crystal	space group	system	theory	remark	result	experimental value
KAsSe2	Cc, #9	-	rVV10	-	theoretical smallest direct band-gap energy E_g,dir 1.31 eV	-
Zn2GeO4	R-3, #148	-	PBE	-	average volume per atom 13.9 Å^3/atom	volume = 13.41 Å³/atom (diffraction)
orthorhombic PbCsBr3	Pnma, #62	-	LDA	it relaxed far from the starting structure	average volume per atom 36.5 Å^3/atom	volume = 39.83 Å³/atom (diffraction)
L12 Rh3Sc	-	-	PET-MAD (a learned potential that was trained on r2SCAN), at its own relaxed structure and not DFT's	-	average volume per atom 14.9 Å^3/atom	volume = 14.83 Å³/atom (diffraction)
Na2O	Fm-3m, #225	-	r2SCAN0	-	theoretical bandgap energy 4.65 eV	-
chalcopyrite CdGeAs2	-	-	PBE	-	P-wave velocity 4.09 km/s; speed of sound (shear) 2.26 km/s; Debye temperature 250 K	longitudinal speed of sound = 3.78 km/s, Debye temperature = 241 K (chalcopyrite, calorimetric, 0 K value, low-temperature specific heat)
rock-salt NaCl	Fm-3m, #225	-	LAK	-	theoretical smallest direct band-gap energy E_g,dir 6.23 eV	band gap = 9.1 eV
kagome-staircase V2Ni3O8	-	-	optB88-vdW	-	C33 220 GPa; C44 59.3 GPa; C66 62.4 GPa	-
galena (PbS)	-	-	PBE	-	a-axis lattice constant 6.011 Å	a = 5.936 Å (halite, 298 K)
iridarsenite (IrAs2)	-	-	SCAN	-	a-axis lattice constant 6.051 Å; length of lattice vector b 6.062 Å; lattice constant c 6.155 Å; crystallographic angle β 112.78 degrees	a = 6.055, b = 6.072, c = 6.159 Å (powder, on the paper's own axes)
pyrite-type NiS2	Pa-3, #205	-	LAK	-	incompressibility 79 GPa	bulk modulus = 109 GPa (vaesite, linear P-V fit to 4 GPa, static compression)
Cs2HfF6	P-3m1	-	BLYP	-	top Γ-point phonon frequency ν_max with the long-range dipole-dipole (LO-TO) correction 546 cm⁻¹	-
Ba2B10O17	P-1, #2	-	PBE0	it relaxed far from the starting structure	theoretical smallest direct band-gap energy E_g,dir 8.30 eV	-
antifluorite PbMg2	-	-	optB86b-vdW	-	P-wave velocity 3.67 km/s; speed of sound (shear) 2.19 km/s; Debye temperature 240 K	Debye temperature = 275 K (from elastic constants, from measured elastic constants)
AuCu3-type Pd3Lu	-	-	rVV10	-	heat of formation -0.88 eV per atom	-
CsCl-type CsBr	-	-	PBE0	-	theoretical bandgap energy 6.22 eV	band gap = 7.3 eV
Cr2Ba3O8	R-3m, #166	-	revPBE+D3	-	net spin moment 0.15 μB/atom	-
CuSr2O2Cl2	I4/mmm, #139	-	RPBE	it relaxed far from the starting structure	a-axis lattice constant 3.998 Å; lattice constant c 19.758 Å	a = 3.972, c = 15.613 Å (K2NiF4-type body-centred tetragonal, 300 K, neutron diffraction)
rock-salt KCl	Fm-3m, #225	-	r2SCANh	-	Debye temperature 242 K	Debye temperature = 230 K (approximate)
Ni3P	I-4, #82	-	r2SCAN-L	-	net spin moment 0.00 μB/atom	-
CuMnO2	C2/m	-	r2SCAN	-	cohesive energy (E_c) 4.72 eV per atom	-
orthorhombic CuTe	-	-	r2SCAN+rVV10	-	cohesive energy (E_c) 3.39 eV per atom	cohesive energy = 578 kJ/mol, or 3 eV per atom (heats of formation)
YVO4	I41/amd	on the r2SCAN structure	LC-ωPBE	-	theoretical bandgap energy 9.96 eV	band gap = 3.8 eV (zircon, single crystal, optical absorption and reflectance)
AlCr2C MAX phase	-	-	revTPSS	-	average volume per atom 10.9 Å^3/atom	-